[SevenNet-0 (machine-learned potential)] WCo2Pt [P4/mmm]: bulk modulus = 282 GPa
[PET-OMat-S+D3(BJ) (machine-learned potential)] Ba2Na4Sn2SeS5Te2 [Cm]: bulk modulus = 28 GPa
[MACE-MPA-0 (machine-learned potential)] CaTiN2 [I-42d] (remark: doubtful: the cell is unstable against strain in DFT): bulk modulus = 95 GPa
[PET-MAD-S 1.6 (machine-learned potential)] A15 niobium-tin [Pm-3n] (remark: doubtful: the cell is unstable against strain in DFT): bulk modulus = 137 GPa; vs measured: bulk modulus 160 GPa (300 K)
[MACE-MPA-0 (machine-learned potential)] PtZn7Ni [Fmm2], fixed PtZn7Ag cell: bulk modulus = 67 GPa
[HSE06] HfAgZn2 [Fm-3m]: bulk modulus = 107 GPa
[PBEsol] Rh5Co [P4/mmm]: bulk modulus = 277 GPa
[PET-OMAD-S (machine-learned potential)] CuCN2 [R-3m]: bulk modulus = 119 GPa
[MACE-MPA-0 (machine-learned potential)] VWZr2C4 [R-3m]: bulk modulus = 309 GPa
[MACE-MPA-0 (machine-learned potential)] BiAuF6 [Fm-3m]: bulk modulus = 64 GPa
[MACE-MPA-0 (machine-learned potential)] Ag10Au2In3Sn [Pmmm]: bulk modulus = 75 GPa
[PET-OMat-S (machine-learned potential)] Zr4PSe5 [C2/m]: bulk modulus = 60 GPa
[PBEsol] RhPdP [P4/nmm]: bulk modulus = 200 GPa
[SevenNet-l3i5 (machine-learned potential)] Co2BC [P-6m2]: bulk modulus = 438 GPa
[rVV10] C3HClO3 [P21/c]: bulk modulus = 11 GPa
[PET-OMat-S (machine-learned potential)] TiMnAu4Zn2 [P4/mmm]: bulk modulus = 118 GPa
[HSE06] ordered AlP0.625As0.375 [Amm2]: bulk modulus = 85 GPa
[SevenNet-l3i5 (machine-learned potential)] KBe2BO3Cl2 [R32]: bulk modulus = 48 GPa
[r2SCAN] Gd3Co2Zn [P4/mmm]: bulk modulus = 66 GPa
[optPBE-vdW] Au2Al3Zn [Pn-3m]: bulk modulus = 93 GPa
[PBEsol] rock-salt PbTe [Fm-3m]: bulk modulus = 45 GPa; vs measured: bulk modulus 41.1 GPa (303 K)
[optPBE-vdW] InGaPSb [P2221]: bulk modulus = 48 GPa
[PBEsol] InGa2Al3P6 [P3m1]: bulk modulus = 82 GPa
[PET-OMAD-S (machine-learned potential)] BeCu2SiS4 [Ama2]: bulk modulus = 92 GPa
[PBEsol] Cr2Fe5Ni [I4/mmm] (remark: doubtful): bulk modulus = 179 GPa
[PET-MAD-S 1.6 (machine-learned potential)] Cs2RbAsF6 [Fm-3m]: bulk modulus = 34 GPa
[MACE-MPA-0 (machine-learned potential)] Sr2LiAl7 [P-4m2]: bulk modulus = 49 GPa
[vdW-DF-C09] SrPb3Po4 [Pm-3m]: bulk modulus = 40 GPa
[PET-OMat-S+D3(BJ) (machine-learned potential)] Li2ZnSiTe4 [I-4]: bulk modulus = 33 GPa
[PBEsol] Rh6ZnPt [Cmmm]: bulk modulus = 270 GPa
[PBEsol] Cu3Sb (tricopper antimonide) [Pm-3m]: bulk modulus = 127 GPa
[PET-OMat-S (machine-learned potential)] Al7P6Sb [R3m]: bulk modulus = 75 GPa